Relaxed structures from a DFT study of Ti on Cd's site in CdTe (F-43m)

They can include metastable forms and reference structures, such as a clean host or a free molecule. Learned potentials proposed many of the starting structures, and made any amorphous part.

A periodic cell (Cd26Te27Ti, charge +2), relaxed in HSE06:
54
Lattice="9.7754 0 -9.7754 0 9.7754 -9.7754 9.7754 9.7754 0" pbc="T T T"
Te 11.262 11.274 -18.066
Te 18.006 18.013 -18.005
Te 14.663 14.657 -17.914
Te 14.664 11.414 -14.663
Te 11.414 14.653 -14.668
Te 17.915 14.657 -14.659
Te 14.663 17.915 -14.664
Te 11.403 8.154 -14.65
Te 8.158 11.391 -14.646
Cd 6.526 6.532 -13.022
Cd 9.781 9.778 -13.002
Cd 13.023 13.028 -13.019
Te 11.396 4.901 -11.397
Te 8.143 8.143 -11.406
Te 14.651 8.152 -11.402
Te 4.905 11.395 -11.39
Te 11.402 11.403 -11.402
Te 8.156 14.651 -11.398
Te 14.661 14.659 -11.409
Te 18.052 11.286 -11.27
Te 11.327 18.015 -11.316
Cd 9.775 6.556 -9.776
Cd 6.547 9.779 -9.769
Cd 13.003 9.777 -9.778
Cd 9.775 13.019 -9.773
Ti 9.77 19.5 -9.781
Cd 6.479 3.301 -9.708
Cd 3.296 6.495 -9.707
Te 8.152 4.901 -8.158
Te 14.644 11.391 -8.16
Te 11.394 14.652 -8.152
Te 11.404 8.141 -8.145
Te 4.901 8.155 -8.144
Te 8.148 11.401 -8.146
Cd 6.478 0.078 -6.478
Cd 3.261 3.272 -6.513
Cd 9.703 3.304 -6.48
Cd 0.06 6.494 -6.475
Cd 6.508 6.515 -6.501
Cd 13.026 6.534 -6.526
Cd 3.286 9.736 -6.487
Cd 9.769 9.774 -6.543
Cd 6.533 13.03 -6.528
Te 4.887 4.874 -4.888
Te 8.15 8.148 -4.894
Te 11.391 11.391 -4.906
Cd 3.303 0.083 -3.298
Cd 0.071 3.301 -3.292
Cd 6.515 3.273 -3.26
Cd 3.274 6.514 -3.269
Cd 9.729 6.491 -3.29
Cd 6.491 9.732 -3.284
Cd 3.293 3.304 -0.064
Cd 6.484 6.494 -0.058

A periodic cell (Cd26Te27Ti, charge +1, net moment 1 μB), relaxed in HSE06:
54
Lattice="9.7754 0 -9.7754 0 9.7754 -9.7754 9.7754 9.7754 0" pbc="T T T"
Te 11.345 11.33 -18.002
Te 17.937 17.975 -17.959
Te 14.668 14.659 -17.915
Cd 9.801 6.524 -16.262
Cd 13.047 9.787 -16.277
Te 11.411 8.157 -14.653
Te 8.157 11.403 -14.652
Te 14.677 11.414 -14.653
Te 11.417 14.655 -14.663
Te 17.921 14.657 -14.653
Te 14.666 17.917 -14.659
Cd 6.52 6.525 -13.024
Cd 9.78 9.783 -13.013
Cd 13.037 13.036 -13.02
Te 11.404 4.902 -11.398
Te 8.14 8.145 -11.406
Te 14.66 8.154 -11.401
Te 4.901 11.412 -11.394
Te 11.403 11.406 -11.4
Te 8.16 14.667 -11.398
Te 14.666 14.657 -11.401
Te 17.988 11.335 -11.313
Te 11.413 17.977 -11.349
Cd 13.04 3.286 -9.79
Cd 9.773 6.548 -9.775
Cd 6.529 9.784 -9.77
Cd 13.017 9.783 -9.773
Cd 9.777 13.035 -9.769
Ti 9.78 19.494 -9.772
Cd 6.511 3.278 -9.744
Cd 3.29 6.513 -9.731
Te 8.149 4.899 -8.147
Te 11.406 8.142 -8.142
Te 4.9 8.155 -8.132
Te 8.149 11.401 -8.146
Te 14.649 11.403 -8.15
Te 11.394 14.665 -8.143
Cd 6.495 0.05 -6.491
Cd 3.254 3.276 -6.512
Cd 9.748 3.284 -6.506
Cd 6.52 6.527 -6.497
Cd 13.038 6.531 -6.519
Cd 9.771 9.777 -6.528
Cd 6.531 13.039 -6.52
Te 4.889 4.883 -4.886
Te 8.156 8.147 -4.878
Te 11.394 11.397 -4.896
Cd 3.292 0.055 -3.278
Cd 0.037 3.278 -3.258
Cd 6.527 3.28 -3.254
Cd 3.274 6.525 -3.262
Cd 9.777 6.52 -3.261
Cd 6.524 9.774 -3.251
Cd 6.504 6.517 -0.021

A periodic cell (Cd26Te27Ti, net moment 2 μB), relaxed in HSE06:
54
Lattice="9.7754 0 -9.7754 0 9.7754 -9.7754 9.7754 9.7754 0" pbc="T T T"
Te 11.366 11.374 -17.955
Te 14.66 14.652 -17.92
Te 17.929 17.927 -17.93
Cd 9.773 6.526 -16.28
Cd 13.029 9.8 -16.293
Te 11.407 8.148 -14.662
Te 8.142 11.401 -14.662
Te 14.667 11.407 -14.661
Te 11.409 14.647 -14.673
Te 17.919 14.654 -14.659
Te 14.662 17.919 -14.663
Cd 9.775 3.259 -13.028
Cd 6.516 6.522 -13.033
Cd 13.038 6.526 -13.034
Cd 9.775 9.784 -13.031
Cd 16.298 9.786 -13.03
Cd 13.034 13.039 -13.029
Cd 9.794 16.292 -13.038
Te 11.402 4.888 -11.408
Te 8.142 8.142 -11.408
Te 14.662 8.144 -11.404
Te 4.889 11.408 -11.399
Te 11.401 11.4 -11.402
Te 17.951 11.375 -11.375
Te 8.151 14.662 -11.405
Te 14.662 14.657 -11.405
Te 11.401 17.933 -11.395
Cd 6.52 3.26 -9.781
Cd 13.019 3.264 -9.768
Cd 3.268 6.53 -9.771
Cd 9.775 6.528 -9.775
Cd 16.288 6.52 -9.772
Cd 6.52 9.785 -9.775
Cd 13.032 9.783 -9.772
Cd 9.778 13.046 -9.771
Ti 9.77 19.509 -9.778
Te 8.14 4.887 -8.15
Te 4.89 8.15 -8.139
Te 11.405 8.139 -8.144
Te 8.151 11.399 -8.148
Te 14.659 11.402 -8.147
Te 11.403 14.666 -8.144
Cd 6.514 0.006 -6.515
Cd 3.258 3.271 -6.517
Cd 9.769 3.262 -6.525
Cd 6.519 6.526 -6.511
Cd 13.038 6.523 -6.515
Cd 9.777 9.78 -6.513
Cd 6.523 13.04 -6.519
Te 4.887 4.884 -4.888
Te 8.151 8.138 -4.883
Te 11.406 11.401 -4.89
Cd 3.268 0.014 -3.257
Cd 6.52 3.27 -3.254

A periodic cell (Cd26Te27Ti, charge -2), relaxed in HSE06:
54
Lattice="9.7754 0 -9.7754 0 9.7754 -9.7754 9.7754 9.7754 0" pbc="T T T"
Cd 13.035 13.025 -19.53
Te 17.978 17.953 -17.986
Te 11.379 11.372 -17.933
Te 14.657 14.659 -17.909
Cd 9.778 13.033 -16.273
Cd 16.285 13.032 -16.281
Cd 13.038 16.297 -16.275
Cd 19.541 16.298 -16.296
Cd 16.314 19.511 -16.316
Te 11.396 8.132 -14.653
Te 8.135 11.384 -14.666
Te 14.662 11.396 -14.656
Te 11.404 14.659 -14.651
Te 17.91 14.667 -14.657
Te 14.643 17.939 -14.642
Cd 13.025 6.512 -13.018
Cd 9.771 9.78 -13.026
Cd 6.502 13.015 -13.032
Cd 13.035 13.029 -13.029
Cd 19.533 13.03 -13.036
Cd 9.778 16.29 -13.011
Cd 16.274 16.298 -13.03
Cd 12.977 19.522 -12.98
Te 11.395 4.862 -11.394
Te 8.143 8.134 -11.395
Te 14.656 8.132 -11.392
Te 4.872 11.383 -11.398
Te 11.395 11.397 -11.393
Te 17.951 11.365 -11.375
Te 8.131 14.637 -11.408
Te 14.65 14.663 -11.394
Te 11.297 17.975 -11.308
Ti 9.768 0.058 -9.755
Cd 9.771 6.506 -9.766
Cd 6.511 9.777 -9.765
Cd 13.029 9.777 -9.768
Cd 9.767 13.042 -9.761
Cd 16.282 13.017 -9.789
Cd 6.52 16.285 -9.765
Cd 12.999 16.301 -9.785
Te 4.878 8.129 -8.151
Te 8.139 4.862 -8.147
Te 11.397 8.133 -8.141
Te 8.14 11.393 -8.138
Te 14.665 11.386 -8.137
Te 11.407 14.645 -8.13
Cd 3.262 3.246 -6.502
Cd 6.515 6.514 -6.52
Cd 3.268 9.766 -6.503
Cd 9.771 9.776 -6.507
Te 4.883 4.878 -4.881
Te 8.147 8.126 -4.888
Te 11.4 11.39 -4.876
Cd 6.513 9.762 -3.259

A periodic cell (Cd26Te27Ti, charge -1, net moment 3 μB), relaxed in HSE06:
54
Lattice="9.7754 0 -9.7754 0 9.7754 -9.7754 9.7754 9.7754 0" pbc="T T T"
Cd 13.034 13.038 -19.543
Te 11.388 11.392 -17.932
Te 14.665 14.662 -17.922
Te 17.943 17.938 -17.949
Cd 9.771 6.528 -16.296
Cd 13.037 9.784 -16.284
Cd 9.777 13.04 -16.284
Cd 16.304 19.542 -16.305
Te 11.401 8.141 -14.659
Te 8.141 11.396 -14.665
Te 14.666 11.404 -14.66
Te 11.408 14.662 -14.66
Te 17.922 14.665 -14.666
Te 14.663 17.927 -14.663
Cd 6.516 6.526 -13.034
Cd 13.03 6.52 -13.03
Cd 9.776 9.785 -13.032
Cd 13.036 13.039 -13.03
Cd 19.544 13.035 -13.036
Cd 9.784 16.297 -13.03
Cd 13.024 19.544 -13.02
Te 11.399 4.877 -11.403
Te 8.146 8.142 -11.402
Te 14.658 8.138 -11.403
Te 4.884 11.398 -11.404
Te 11.404 11.4 -11.402
Te 17.934 11.39 -11.39
Te 8.145 14.652 -11.409
Te 14.66 14.666 -11.401
Te 11.382 17.941 -11.378
Ti 9.775 0.011 -9.775
Cd 3.258 6.53 -9.774
Cd 9.776 6.52 -9.773
Cd 6.519 9.787 -9.772
Cd 13.035 9.783 -9.774
Cd 9.779 13.044 -9.773
Cd 16.29 13.035 -9.781
Te 8.146 4.877 -8.15
Te 4.892 8.144 -8.145
Te 11.403 8.141 -8.148
Te 8.151 11.401 -8.146
Te 14.664 11.398 -8.145
Te 11.409 14.657 -8.142
Cd 3.262 3.263 -6.513
Cd 6.522 6.521 -6.518
Cd 13.038 6.525 -6.515
Cd 9.778 9.783 -6.514
Cd 6.52 13.038 -6.517
Te 4.887 4.885 -4.888
Te 8.151 8.138 -4.891
Te 11.407 11.399 -4.886
Cd 6.514 3.261 -3.259
Cd 6.516 9.775 -3.261
Cd 6.519 6.519 0.001

A periodic cell (Cd26Te27Ti, charge -2, net moment 2 μB), relaxed in HSE06:
54
Lattice="9.7754 0 -9.7754 0 9.7754 -9.7754 9.7754 9.7754 0" pbc="T T T"
Cd 13.044 13.043 -19.539
Te 17.962 17.949 -17.965
Te 11.403 11.403 -17.92
Te 14.671 14.668 -17.916
Cd 9.768 6.528 -16.298
Cd 13.042 9.775 -16.28
Cd 9.778 13.043 -16.28
Cd 16.292 13.035 -16.289
Cd 13.043 16.303 -16.286
Cd 16.315 19.537 -16.315
Te 11.401 8.137 -14.657
Te 8.142 11.396 -14.665
Te 14.666 11.404 -14.661
Te 11.413 14.665 -14.661
Te 17.917 14.668 -14.667
Te 14.663 17.935 -14.662
Cd 13.031 6.514 -13.028
Cd 9.778 9.784 -13.031
Cd 13.037 13.034 -13.035
Cd 9.787 16.293 -13.027
Cd 16.286 16.301 -13.039
Cd 13.013 19.538 -13.01
Te 11.399 4.871 -11.404
Te 8.145 8.141 -11.403
Te 14.656 8.135 -11.402
Te 4.883 11.397 -11.403
Te 11.402 11.403 -11.401
Te 17.926 11.395 -11.4
Te 8.142 14.651 -11.411
Te 14.654 14.67 -11.407
Te 11.364 17.949 -11.363
Ti 9.779 0.049 -9.772
Cd 3.25 6.531 -9.776
Cd 9.775 6.516 -9.774
Cd 6.519 9.784 -9.771
Cd 13.033 9.782 -9.776
Cd 9.778 13.049 -9.771
Cd 16.281 13.035 -9.79
Cd 6.525 16.298 -9.772
Te 8.143 4.871 -8.153
Te 4.893 8.139 -8.145
Te 11.403 8.14 -8.148
Te 8.151 11.402 -8.147
Te 14.665 11.398 -8.146
Te 11.412 14.656 -8.136
Cd 3.266 3.258 -6.512
Cd 6.523 6.515 -6.518
Cd 9.775 9.78 -6.515
Te 4.888 4.881 -4.886
Te 8.152 8.132 -4.892
Te 11.408 11.397 -4.887
Cd 6.513 3.255 -3.258
Cd 6.511 9.766 -3.267
Cd 9.766 13.034 -3.268

A periodic cell (Cd26Te27Ti, charge +2), relaxed in DD-RSH-CAM with forces of up to 0.16 eV/Å left:
54
Lattice="9.7754 0 -9.7754 0 9.7754 -9.7754 9.7754 9.7754 0" pbc="T T T"
Te 11.255 11.265 -18.073
Te 18.019 18.024 -18.018
Te 14.663 14.657 -17.916
Te 11.404 8.155 -14.651
Te 14.664 11.412 -14.663
Te 11.413 14.652 -14.668
Te 17.916 14.657 -14.659
Te 14.663 17.916 -14.664
Te 8.16 11.391 -14.648
Cd 6.526 6.531 -13.022
Cd 9.781 9.778 -13.002
Cd 13.024 13.027 -13.02
Te 11.396 4.9 -11.396
Te 8.142 8.143 -11.407
Te 14.653 8.154 -11.402
Te 4.903 11.395 -11.388
Te 11.402 11.404 -11.403
Te 8.157 14.653 -11.397
Te 14.661 14.659 -11.408
Te 18.06 11.275 -11.262
Te 11.314 18.027 -11.304
Cd 9.775 6.556 -9.776
Cd 6.547 9.778 -9.769
Cd 13.003 9.776 -9.778
Cd 9.775 13.019 -9.773
Ti 9.77 19.503 -9.78
Cd 6.484 3.296 -9.712
Cd 3.293 6.498 -9.709
Te 8.153 4.899 -8.158
Te 14.645 11.391 -8.161
Te 11.393 14.654 -8.153
Te 11.404 8.141 -8.144
Te 4.899 8.156 -8.143
Te 8.148 11.402 -8.146
Cd 6.482 0.076 -6.482
Cd 3.26 3.27 -6.514
Cd 9.707 3.299 -6.485
Cd 0.058 6.497 -6.478
Cd 6.509 6.515 -6.502
Cd 13.026 6.533 -6.526
Cd 3.282 9.739 -6.49
Cd 9.768 9.773 -6.543
Cd 6.532 13.03 -6.528
Te 4.887 4.874 -4.888
Te 8.151 8.149 -4.892
Te 11.389 11.391 -4.904
Cd 3.299 0.08 -3.294
Cd 0.067 3.296 -3.287
Cd 6.516 3.271 -3.259
Cd 3.273 6.515 -3.269
Cd 9.731 6.494 -3.287
Cd 6.495 9.736 -3.281
Cd 3.288 3.299 -0.06
Cd 6.487 6.496 -0.056

A periodic cell (Cd26Te27Ti, charge +1, net moment 1 μB), relaxed in DD-RSH-CAM:
54
Lattice="9.7754 0 -9.7754 0 9.7754 -9.7754 9.7754 9.7754 0" pbc="T T T"
Te 11.345 11.33 -18.002
Te 17.937 17.975 -17.959
Te 14.668 14.659 -17.915
Cd 9.801 6.524 -16.262
Cd 13.047 9.787 -16.277
Te 11.411 8.157 -14.653
Te 8.157 11.403 -14.652
Te 14.677 11.414 -14.653
Te 11.417 14.655 -14.663
Te 17.921 14.657 -14.653
Te 14.666 17.917 -14.659
Cd 6.52 6.525 -13.024
Cd 9.78 9.783 -13.013
Cd 13.037 13.036 -13.02
Te 11.404 4.902 -11.398
Te 8.14 8.145 -11.406
Te 14.66 8.154 -11.401
Te 4.901 11.412 -11.394
Te 11.403 11.406 -11.4
Te 8.16 14.667 -11.398
Te 14.666 14.657 -11.401
Te 17.988 11.335 -11.313
Te 11.413 17.977 -11.349
Cd 13.04 3.286 -9.79
Cd 9.773 6.548 -9.775
Cd 6.529 9.784 -9.77
Cd 13.017 9.783 -9.773
Cd 9.777 13.035 -9.769
Ti 9.78 19.494 -9.772
Cd 6.511 3.278 -9.744
Cd 3.29 6.513 -9.731
Te 8.149 4.899 -8.147
Te 11.406 8.142 -8.142
Te 4.9 8.155 -8.132
Te 8.149 11.401 -8.146
Te 14.649 11.403 -8.15
Te 11.394 14.665 -8.143
Cd 6.495 0.05 -6.491
Cd 3.254 3.276 -6.512
Cd 9.748 3.284 -6.506
Cd 6.52 6.527 -6.497
Cd 13.038 6.531 -6.519
Cd 9.771 9.777 -6.528
Cd 6.531 13.039 -6.52
Te 4.889 4.883 -4.886
Te 8.156 8.147 -4.878
Te 11.394 11.397 -4.896
Cd 3.292 0.055 -3.278
Cd 0.037 3.278 -3.258
Cd 6.527 3.28 -3.254
Cd 3.274 6.525 -3.262
Cd 9.777 6.52 -3.261
Cd 6.524 9.774 -3.251
Cd 6.504 6.517 -0.021

A periodic cell (Cd26Te27Ti, net moment 2 μB), relaxed in DD-RSH-CAM:
54
Lattice="9.7754 0 -9.7754 0 9.7754 -9.7754 9.7754 9.7754 0" pbc="T T T"
Te 11.384 11.391 -17.938
Te 14.659 14.652 -17.922
Te 17.908 17.909 -17.909
Cd 9.774 6.522 -16.278
Cd 13.031 9.798 -16.293
Te 11.407 8.149 -14.663
Te 8.143 11.404 -14.663
Te 14.665 11.403 -14.662
Te 11.406 14.649 -14.671
Te 17.921 14.654 -14.658
Te 14.662 17.918 -14.662
Cd 9.775 3.261 -13.028
Cd 6.517 6.521 -13.032
Cd 13.037 6.526 -13.034
Cd 9.775 9.784 -13.033
Cd 16.297 9.788 -13.031
Cd 13.034 13.038 -13.03
Cd 9.79 16.291 -13.041
Te 11.404 4.888 -11.407
Te 8.143 8.144 -11.406
Te 14.664 8.145 -11.405
Te 4.888 11.408 -11.4
Te 11.403 11.401 -11.403
Te 17.932 11.395 -11.392
Te 8.15 14.664 -11.404
Te 14.663 14.656 -11.403
Te 11.421 17.912 -11.415
Cd 6.52 3.263 -9.778
Cd 13.023 3.264 -9.77
Cd 3.272 6.525 -9.771
Cd 9.774 6.525 -9.775
Cd 16.285 6.517 -9.773
Cd 6.518 9.784 -9.774
Cd 13.034 9.781 -9.773
Cd 9.778 13.045 -9.771
Ti 9.77 19.507 -9.78
Te 8.141 4.888 -8.148
Te 11.404 8.14 -8.146
Te 4.889 8.15 -8.14
Te 8.15 11.4 -8.145
Te 14.661 11.404 -8.147
Te 11.404 14.667 -8.145
Cd 6.511 0.009 -6.512
Cd 3.258 3.269 -6.517
Cd 9.771 3.263 -6.524
Cd 6.518 6.527 -6.512
Cd 13.036 6.522 -6.516
Cd 9.778 9.78 -6.513
Cd 6.521 13.038 -6.518
Te 4.888 4.885 -4.887
Te 8.149 8.142 -4.883
Te 11.405 11.403 -4.888
Cd 3.269 0.014 -3.26
Cd 6.52 3.269 -3.254

A periodic cell (Cd26Te27Ti, charge -2), relaxed in DD-RSH-CAM:
54
Lattice="9.7754 0 -9.7754 0 9.7754 -9.7754 9.7754 9.7754 0" pbc="T T T"
Cd 13.038 13.029 -19.534
Te 17.961 17.938 -17.969
Te 11.39 11.388 -17.919
Te 14.659 14.66 -17.909
Cd 9.772 6.518 -16.292
Cd 9.773 13.039 -16.267
Cd 16.287 13.03 -16.283
Cd 13.037 16.299 -16.277
Cd 16.308 19.518 -16.31
Te 8.135 11.385 -14.664
Te 14.663 11.396 -14.655
Te 17.909 14.668 -14.659
Te 11.396 8.133 -14.65
Te 11.406 14.662 -14.648
Te 14.645 17.936 -14.643
Cd 13.025 6.51 -13.019
Cd 9.771 9.78 -13.024
Cd 6.5 13.014 -13.034
Cd 13.032 13.025 -13.027
Cd 19.537 13.034 -13.04
Cd 9.769 16.284 -13.018
Cd 16.277 16.3 -13.029
Cd 12.985 19.529 -12.988
Te 11.395 4.864 -11.394
Te 8.143 8.135 -11.395
Te 14.653 8.132 -11.392
Te 4.873 11.384 -11.397
Te 11.394 11.397 -11.392
Te 17.936 11.383 -11.386
Te 8.13 14.634 -11.408
Te 14.648 14.665 -11.397
Te 11.319 17.955 -11.328
Ti 9.765 0.055 -9.754
Cd 9.771 6.508 -9.767
Cd 6.513 9.777 -9.766
Cd 13.027 9.777 -9.768
Cd 9.768 13.039 -9.761
Cd 16.274 13.024 -9.783
Cd 6.516 16.28 -9.771
Cd 13.006 16.294 -9.776
Te 4.88 8.13 -8.15
Te 8.14 4.863 -8.148
Te 11.397 8.134 -8.141
Te 8.141 11.393 -8.139
Te 14.663 11.387 -8.137
Te 11.408 14.643 -8.129
Cd 3.264 3.246 -6.501
Cd 6.514 6.511 -6.52
Cd 3.27 9.762 -6.499
Cd 9.773 9.776 -6.509
Te 4.883 4.88 -4.881
Te 8.146 8.127 -4.891
Te 11.401 11.391 -4.877
Cd 6.51 9.758 -3.261

A periodic cell (Cd26Te27Ti, charge -1, net moment 3 μB), relaxed in DD-RSH-CAM:
54
Lattice="9.7754 0 -9.7754 0 9.7754 -9.7754 9.7754 9.7754 0" pbc="T T T"
Te 11.4 11.406 -17.921
Te 14.667 14.663 -17.92
Te 17.923 17.922 -17.929
Cd 9.778 6.521 -16.289
Cd 13.041 9.78 -16.281
Te 11.402 8.142 -14.657
Te 8.142 11.397 -14.663
Te 14.667 11.405 -14.659
Te 11.409 14.664 -14.659
Te 17.92 14.666 -14.667
Te 14.663 17.923 -14.663
Cd 6.518 6.527 -13.031
Cd 13.03 6.517 -13.031
Cd 9.775 9.784 -13.03
Cd 13.033 13.036 -13.027
Te 11.399 4.88 -11.403
Te 8.147 8.143 -11.402
Te 14.655 8.139 -11.404
Te 4.886 11.399 -11.403
Te 11.403 11.4 -11.402
Te 17.922 11.406 -11.403
Te 8.145 14.649 -11.41
Te 14.659 14.667 -11.403
Te 11.403 17.925 -11.398
Ti 9.774 0.003 -9.776
Cd 6.509 3.265 -9.775
Cd 13.038 3.267 -9.773
Cd 3.264 6.523 -9.767
Cd 9.776 6.522 -9.774
Cd 6.521 9.786 -9.773
Cd 13.033 9.782 -9.774
Cd 9.779 13.041 -9.773
Te 8.146 4.88 -8.15
Te 4.895 8.146 -8.144
Te 11.403 8.142 -8.148
Te 8.151 11.401 -8.147
Te 14.661 11.399 -8.146
Te 11.409 14.655 -8.142
Cd 6.521 0 -6.522
Cd 3.264 3.263 -6.512
Cd 9.772 3.27 -6.505
Cd 6.521 6.519 -6.518
Cd 13.036 6.527 -6.517
Cd 9.779 9.782 -6.517
Cd 6.522 13.036 -6.519
Te 4.887 4.886 -4.888
Te 8.15 8.139 -4.894
Te 11.406 11.4 -4.888
Cd 3.257 0.002 -3.253
Cd -0.001 3.265 -3.266
Cd 6.512 3.261 -3.261
Cd 9.777 6.516 -3.26
Cd 6.512 9.77 -3.264
Cd 6.513 6.513 -0.006

A periodic cell (Cd26Te27Ti, charge -2, net moment 2 μB), relaxed in DD-RSH-CAM with forces of up to 0.12 eV/Å left:
54
Lattice="9.7754 0 -9.7754 0 9.7754 -9.7754 9.7754 9.7754 0" pbc="T T T"
Cd 13.049 13.049 -19.544
Te 11.414 11.419 -17.909
Te 14.674 14.671 -17.914
Te 17.939 17.931 -17.94
Cd 9.777 6.521 -16.291
Cd 16.304 19.547 -16.305
Te 11.402 8.138 -14.653
Te 8.143 11.397 -14.662
Te 14.667 11.405 -14.66
Te 11.415 14.667 -14.658
Te 17.915 14.669 -14.669
Te 14.663 17.931 -14.662
Cd 6.512 6.527 -13.037
Cd 3.247 9.773 -13.02
Cd 9.777 9.783 -13.028
Cd 13.035 13.032 -13.033
Cd 9.778 16.287 -13.034
Te 11.399 4.874 -11.403
Te 8.146 8.142 -11.403
Te 14.652 8.136 -11.403
Te 4.886 11.398 -11.402
Te 11.401 11.403 -11.4
Te 17.913 11.414 -11.413
Te 8.142 14.647 -11.411
Te 14.652 14.672 -11.41
Te 11.388 17.931 -11.385
Ti 9.778 0.038 -9.773
Cd 3.257 6.523 -9.767
Cd 9.775 6.519 -9.774
Cd 6.522 9.784 -9.772
Cd 13.03 9.782 -9.775
Cd 9.778 13.045 -9.771
Cd 16.275 13.042 -9.785
Te 8.144 4.874 -8.154
Te 4.896 8.14 -8.144
Te 11.402 8.141 -8.148
Te 8.151 11.402 -8.147
Te 14.662 11.399 -8.146
Te 11.412 14.652 -8.136
Cd 3.267 3.257 -6.51
Cd 9.773 3.273 -6.5
Cd 6.522 6.512 -6.518
Cd 13.041 6.529 -6.513
Cd 3.27 9.771 -6.501
Cd 9.776 9.78 -6.518
Cd 6.519 13.033 -6.516
Te 4.889 4.883 -4.886
Te 8.151 8.132 -4.896
Te 11.408 11.398 -4.89
Cd 6.511 3.255 -3.26
Cd 3.256 6.511 -3.254
Cd 6.508 9.761 -3.27
Cd 9.772 13.041 -3.275
Cd 6.519 6.516 -0.005
